AgZn2InS4 (space group I-4), (102) surface | r²SCAN+rVV10 | surface formation energy 0.6 J m⁻²
orthorhombic Hf2B3 (space group #63) | r²SCAN | RMS Fermi velocity v_F,rms 6.02 10⁵ m/s | a-axis plasma energy ħω_p 3.80 eV | b-axis plasma frequency 3.86 eV | unscreened plasma frequency along c 5.11 eV
cubic Y2O3 (space group #206) | HSE | largest eigenvalue of the κ_l tensor at 300 K (HSE06 + BTE) 12.93 W/mK
hexagonal GaTi4N3 (space group #194) | r²SCAN | theoretical density 5.64 g/cc | E_compound − E_competing phases -19 meV per atom | atomisation energy per atom 6.15 eV per atom | electronic DOS g(E_F) 0.17 per eV per atom
monoclinic ScHf4TaGe4 (space group #6) | r²SCAN | minimum plasma energy ħω_p over all directions 3.17 eV | plasma frequency maximized over polarization directions 3.52 eV | a-axis plasma energy ħω_p 3.28 eV | b-axis plasma frequency 3.52 eV | unscreened plasma frequency along c 3.22 eV | RMS Fermi velocity v_F,rms 3.59 10⁵ m/s
orthorhombic Y2CrSbO7 (space group #74) | r²SCAN (remark: the magnetic order is undecided) | maximum on-site magnetic moment 2.46 μB | saturation magnetisation μ_0M_s 0.26 T | lowest energy among non-FM spin configurations, referenced to FM 0.0 meV per magnetic atom; vs observed: Y2CrSbO7 (pyrochlore, Cr/Sb disordered, Fd-3m): saturation moment per atom 0.2355 μB (powder, in a saturating field, SQUID magnetometry)
monoclinic Sc6N5 (space group #12) | r²SCAN, with independent particles | film extinction coefficient at 193 nm 1.48 | n_film(193 nm) 2.25 | layer thickness d (OD = 3, λ = 193 nm) 70 nm
rhombohedral MgZrO3 (space group #161) | r²SCANh, of the electrons alone, at long wavelengths | double refraction 0.035 | refr. index 1.963